Formula & Symmetry & System & Theory & Remark & Result & experimental value \\
\hline
WMoS4 & Cm & -3.6% biaxial strain in the (100) plane, other dimensions held & GFN1-xTB (tight binding) & - & hole effective mass m_h* harmonically averaged over directions 0.833 mₑ; energy relative to the unstrained structure 32.82 meV per atom; average in-plane normal stress (+ tensile, − compressive) -9.161 GPa & - \\
trigonal Au3Ag4In5 & P3m1 & -1% biaxial strain in the (0001) plane & optB88-vdW & - & DOS within ~0.4 eV of E_F 0.325 states/eV per atom & - \\
HfTiS4 & - & sheet & PBEsol & - & hole effective mass m_h* harmonically averaged over directions 0.187 mₑ & - \\
L10 TiGa & - & +1.2% uniaxial strain along [001] & PBEsol & - & lowest Γ-point phonon frequency excluding acoustic modes (imaginary reported as negative) 195.8 1/cm & - \\
monoclinic Nb2WVO8 & C2/m & - & revPBE & not the ground state & DOS within ~0.4 eV of E_F 0.537 states/eV per atom; spin polarisation of the electronic states near the Fermi level 11.26 %; maximum site-projected spin moment 1.854 μB & - \\
rhombohedral Li7ZrO6 & R3 & - & PBE & - & DOS within ~0.4 eV of E_F 0.396 states/eV per atom & - \\
hexagonal Lu2GaInO6 & P-6m2 & - & MACE-MPA-0+D3(BJ) (machine-learned potential) & - & E_f -2.91 eV atom⁻¹ & - \\
tetragonal Fe4CoPt3 & I4/mmm & -1.2% biaxial strain in the (001) plane & r2SCAN & - & magnetic moment per atom 1.87 Bohr magnetons per atom & - \\
monoclinic Si5C7 & Cm & +0.5% biaxial strain in the (010) plane & r2SCAN & - & calculated E_g 0.00 eV & - \\
monoclinic In2Ga3AlSb6 & Cm & - & PBE & - & volume 32.2 Å³ per atom & - \\
trigonal In3PAs2 & P3m1 & - & PBEsol & - & incompressibility 59 GPa & - \\
rock-salt strontium selenide & Fm-3m & - & rSCAN & - & calculated E_g 2.65 eV & band gap = 3.81 eV (single crystal, optical spectra) \\
rhombohedral W3Mo4 & R3m & - & LDA & - & DOS within ~0.2 eV of E_F 0.793 states/eV per atom & - \\
orthorhombic NbTi3Si4 & Pmmm & - & PBEsol & - & DOS within ~0.2 eV of E_F 0.592 states/eV per atom & - \\
B1 yttrium arsenide & - & on the lattice of ErAs & PBEsol & - & average distance from each atom to its closest neighbor 2.864 Å; average distance from the Y site to its 6 nearest neighbors 2.864 Å & - \\
orthorhombic PbSiO4 & Pmn21 & - & MACE-MPA-0 (machine-learned potential) & - & E_f -1.69 eV atom⁻¹ & - \\
Ca3GeSe4 & Pm-3m & - & PBE & doubtful: it includes the strain energy of another functional's geometry & E_f -1.53 eV atom⁻¹ & - \\
tetragonal Fe6Co6PtNi & P4mm & at 8 GPa & PBE & - & a-axis length 2.814 Å; c lattice constant 20.09 Å; crystallographic density D_x 9.840 g/cc; average distance from each atom to its closest neighbor 2.426 Å; minimum first-shell coordination distance d_min of Pt 2.631 Å; distance from platinum to the furthest atom in its first coordination sphere 3.029 Å & - \\
CdSnSe2 & P-6m2 & - & LDA & - & lowest Γ-point phonon frequency excluding acoustic modes (imaginary reported as negative) 43.78 1/cm & - \\
trigonal PdAgCuBi & P3m1 & - & LAK & - & DOS within ~0.2 eV of E_F 0.360 states/eV per atom & - \\
orthorhombic NaLaTi2S6 & Amm2 & - & PBEsol & doubtful: the cell isn't fully relaxed & E_f -1.48 eV atom⁻¹ & - \\
orthorhombic Fe3Co5B4 & Amm2 & +3% uniaxial strain along [010], other dimensions held & PBE & - & magnetic moment per atom 0.94 Bohr magnetons per atom & - \\
tetragonal KGaF4 (potassium tetrafluorogallate) & I-4m2 & - & LDA & - & effective mass of electrons 0.64 mₑ & - \\
rhombohedral Cd2BiTaO6 & R-3 & - & MACE-MPA-0 (machine-learned potential) & - & second-order elastic constant C44 52.81 GPa & - \\
WMo3N2 & P-4m2 & P-4m2 order with 33% unlike pairs & r2SCAN & - & volume 12.0 Å³ per atom & - \\
monoclinic HfSn2TiO8 & C2/m & - & SevenNet-l3i5 (machine-learned potential) & - & E_f -2.45 eV atom⁻¹ & - \\
cubic SrTiO3 & Pm-3m & - & PBE & - & lowest Γ-point phonon frequency excluding acoustic modes (imaginary reported as negative) -135.0 1/cm; orientationally averaged electronic relative permittivity ε_r,∞ 6.355; static refractive index n(0) averaged over directions 2.521; signed birefringence (n_ε − n_ω) 0.000 & electronic permittivity = 6.2 (square of refractive index), refractive index = 2.38 (cubic perovskite, single crystal, n0); SrTiO3 (phase not stated): size of the birefringence = 0.0024 (single crystal, fully 18O-substituted, approximate low-temperature maximum, under 1.40 kV/cm along [110], rotating analyzer) \\
tetragonal InGaAl2N4 & I-4 & at 5 GPa & PBEsol & - & static k value 9.8 & - \\
InGaAl2O6 & Cm & - & MACE-MPA-0 (machine-learned potential) & - & volume 11.2 Å³ per atom & - \\
Ta2N & P-31m & +2.4% uniaxial strain along [0001] & PBEsol & - & calculated E_g 0.00 eV & unstrained Ta2N (hexagonal, P63/mmc): band gap = 0 eV (metallic, no gap) \\
trigonal Mn2PCl & P3m1 & spins alternating (0001) planes & RPBE+U & - & DOS within ~0.2 eV of E_F 0.615 states/eV per atom; mean Fermi velocity ⟨v_F⟩ 2.093 10⁵ m/s; spin polarisation of the electronic states near the Fermi level 29.71 %; maximum site-projected spin moment 4.141 μB & - \\
trigonal Ag3Bi2SbS6 & P-3m1 & at 1.5 GPa & HSEsol & - & calculated E_g 0.67 eV & - \\